Simulation summary

## zircon-type ScPO4 (I41/amd)
B3LYP results
volume: 11 Å³ per atom
measured: volume = 10.50 Å³/atom (diffraction)